First-principles data

Tl₃AgAu₂Ca₃ (space group #189), biaxially strained by +1.5% in the (0001) plane by PBEsol → mean atomic volume 24 A^3/atom
ZnCd₆S₂Se₅ (space group #160) by r2SCAN → electron band mass 0.11 m_e
CrMn (space group #129) by PBEsol → calculated E_gap 0.0 eV
SnCd₄STe₄ (space group #166) by HSE06 → D(E) averaged from about 0.2 eV below to about 0.2 eV above EF 0.117 states/eV per atom
Sn₃ZrS₆Te₂ (space group #156) by rev-vdW-DF2 → D(E) averaged from about 0.4 eV below to about 0.4 eV above EF 0.261 states/eV per atom
A15 PdV₃ (space group #223) by r2SCAN+D3(BJ) → mean atomic volume 13 A^3/atom [experiment: volume = 13.96 Å³/atom (diffraction)]
Ag2Zn5Al (space group Pbam), +3% biaxial strain in the (010) plane by LAK → D(E) averaged from about 0.4 eV below to about 0.4 eV above EF 0.277 states/eV per atom
ZnHgCdTe₃ (space group #156) by LDA → electron band mass 0.03 m_e